With DFT (PBE), we obtain for Al1 Ru1 Ti1 (space group I4mm) an energy of formation of -0.59 eV per atom.
When unstrained MgF2 (sellaite, P42/mnm) is measured, the density is 3.18 g/cm³. When unstrained MgF2 (tP6, P42/mnm) is measured, a = 4.62 Å. Calculations on rutile MgF2 (space group P42/mnm) (-2% uniaxial strain along [001]) with DFT (PBEsol) yield a lattice constant a of 4.667 Å, a lattice constant c of 3.003 Å, a density of 3.164 g/cm³, a mean distance to the nearest neighbour of 1.988 Å, a shortest distance from F to its first shell of neighbours of 1.988 Å and a longest distance from F to its first shell of neighbours of 1.996 Å.
When Ga1 P1 (F-43m) at ambient pressure is measured, the smallest direct gap is 2.76 eV (E0 transition). Calculations on Ga1 P1 (at 2 GPa) with HSE06@PBE yield a calculated smallest direct gap of 2.996 eV.
With HSE06@PBE, we obtain for Br4 K2 Pt1 (space group P4/mmm) (+2% biaxial strain in the (001) plane) a calculated band gap of 2.75 eV.
Calculations on As3 Ga4 P1 (space group P-43m) with DFT-LDA yield a volume of 21.7 Å³ per atom.
In the lab, unstrained Li (hcp, P63/mmc) shows a density of 0.544 g/cm³ (78 K, X-ray diffraction). Calculations on hcp Li (space group P63/mmc) (-1.5% uniaxial strain along [0001]) with DFT (PBEsol) yield a density of 0.575 g/cm³.
Experiment gives P1 Ta1 (I41md) a resistivity of 77.98 μΩ cm (single crystal, in the basal plane, 300 K, dc transport in a PPMS). With DFT (PBEsol), we obtain for P1 Ta1 (space group P-6m2) (remark: doubtful) a resistivity at 300 K of 17.8 μΩ cm.
When CdS (P63mc) is measured, the hole mass is 0.8 m_e (density-of-states). Calculations on hawleyite (CdS) with revTPSS yield a hole mass (harmonic mean over directions) of 0.309 m_e.